Computed values

[DFT-HSE06] chalcopyrite AgGaTe2, -0.75% uniaxial strain along [110] (remark: without LO-TO splitting): highest optical phonon frequency at Γ = 204 1/cm
[MACE-MPA-0 (machine-learned potential)] Y4Ga2O (I4/mmm) (remark: without LO-TO splitting): highest optical phonon frequency at Γ = 402 1/cm
[r2SCAN+D3(BJ)] As2S2Se (R-3m, rhombohedral), on the lattice of Sb2S2Se (remark: without LO-TO splitting): highest optical phonon frequency at Γ = 264 1/cm
[r2SCAN+rVV10] Br4OTlW (C2/m, monoclinic), +1.6% biaxial strain in the (100) plane (remark: without LO-TO splitting): highest optical phonon frequency at Γ = 383 1/cm
[DFT-r2SCAN] tetragonal O2Zr, at 20 GPa (remark: without LO-TO splitting): highest optical phonon frequency at Γ = 731 1/cm; vs lab value: O2Zr (tetragonal, P42/nmc) at ambient pressure: highest zone-centre phonon 648 cm⁻¹ (powder, Raman spectroscopy)
[r2SCAN+D3(BJ)] CaCu2S4Si (I-42m, tetragonal) (remark: without LO-TO splitting): highest optical phonon frequency at Γ = 529 1/cm
[DFT-PBEsol] AlB4N4P (R3m, rhombohedral), +1.2% shear strain between [11-20] and [1-100] (remark: without LO-TO splitting): highest optical phonon frequency at Γ = 1113 1/cm
[PET-MAD-S 1.6 (machine-learned potential)] Ti2TaMoNb2C6 (C2), -1% biaxial strain in the (001) plane (remark: without LO-TO splitting): highest optical phonon frequency at Γ = 687 1/cm
[DFT-PBEsol] MoO12Y6 (R-3, rhombohedral), +3% uniaxial strain along [11-20], other dimensions held (remark: without LO-TO splitting): highest optical phonon frequency at Γ = 734 1/cm
[optPBE-vdW] Al3Ga (Pm-3m, cubic) (remark: without LO-TO splitting): highest optical phonon frequency at Γ = 267 1/cm
[DFT-r2SCAN] FNa3Te (Pm-3m, cubic), +2.4% uniaxial strain along [111] (remark: without LO-TO splitting): highest optical phonon frequency at Γ = 234 1/cm
[PET-MAD-S 1.6 (machine-learned potential)] F6K3Zn (P-1, triclinic), +3% biaxial strain in the (001) plane, other dimensions held (remark: without LO-TO splitting): highest optical phonon frequency at Γ = 449 1/cm
[MACE-MPA-0 (machine-learned potential)] ScFe4Au (F-43m) (remark: without LO-TO splitting): highest optical phonon frequency at Γ = 225 1/cm
[vdW-DF-cx] AlGaIr2 (P4/mmm, tetragonal) (remark: without LO-TO splitting): highest optical phonon frequency at Γ = 370 1/cm
[r2SCAN+D3(BJ)] NbCdBr4 (C2/m) (remark: without LO-TO splitting): highest optical phonon frequency at Γ = 246 1/cm
[PET-OMAD-S (machine-learned potential)] Mg5SSe4 (Immm, orthorhombic) (remark: without LO-TO splitting): highest optical phonon frequency at Γ = 302 1/cm
[DFT-r2SCAN] Al2Bi3In3P2 (R3m, rhombohedral) (remark: without LO-TO splitting): highest optical phonon frequency at Γ = 311 1/cm
[DFT-r2SCAN] Cd4SSe3 (Pm, monoclinic), +1.6% biaxial strain in the (001) plane (remark: without LO-TO splitting): highest optical phonon frequency at Γ = 255 1/cm
[DFT-r2SCAN] O3Rb2Te (P321, trigonal) (remark: without LO-TO splitting): highest optical phonon frequency at Γ = 769 1/cm
[DFT-PBEsol] AsBi2Y3 (P-3m1, trigonal) (remark: without LO-TO splitting): highest optical phonon frequency at Γ = 183 1/cm
[DFT-r2SCAN] AlAsIn4Sb4 (Imm2, orthorhombic) (remark: without LO-TO splitting): highest optical phonon frequency at Γ = 310 1/cm
[DFT-PBEsol] AgAlCo2 (P3m1, trigonal), -1% uniaxial strain along [1-100] (remark: without LO-TO splitting): highest optical phonon frequency at Γ = 326 1/cm
[DFT-HSE06] Cu2MgRh (I4/mmm, tetragonal) (remark: without LO-TO splitting): highest optical phonon frequency at Γ = 288 1/cm
[PET-OMat-S (machine-learned potential)] HfPdNiCu (Pmmm) (remark: without LO-TO splitting): highest optical phonon frequency at Γ = 218 1/cm
[DFT-r2SCAN] AgSeTl (Pnma, orthorhombic), -0.8% biaxial strain in the (010) plane (remark: without LO-TO splitting): highest optical phonon frequency at Γ = 156 1/cm
[DFT (LDA)] CMo2 (P-3m1, trigonal) (remark: without LO-TO splitting): highest optical phonon frequency at Γ = 637 1/cm
[DFT-PBEsol] ZrS2 (Fd-3m) (remark: without LO-TO splitting): highest optical phonon frequency at Γ = 328 1/cm; vs lab value: ZrS2 (1T trigonal, P-3m1): highest zone-centre phonon 334 cm⁻¹ (300 K, micro-Raman spectroscopy)
[PET-OMat-S (machine-learned potential)] CuMgScTe3 (P21/m, monoclinic) (remark: without LO-TO splitting): highest optical phonon frequency at Γ = 226 1/cm
[MACE-MPA-0 (machine-learned potential)] Ba2Zn3 (Immm, orthorhombic) (remark: without LO-TO splitting): highest optical phonon frequency at Γ = 173 1/cm
[DFT-r2SCAN] Au3Ba2Ge (Pmm2, orthorhombic) (remark: without LO-TO splitting): highest optical phonon frequency at Γ = 196 1/cm
[DFT-PBEsol] InScSe2 (P63/mmc, hexagonal), +2% biaxial strain in the (0001) plane, other dimensions held (remark: without LO-TO splitting): highest optical phonon frequency at Γ = 277 1/cm
[DFT-PBEsol] BaBiMg2Sb (P3m1, trigonal) (remark: without LO-TO splitting): highest optical phonon frequency at Γ = 232 1/cm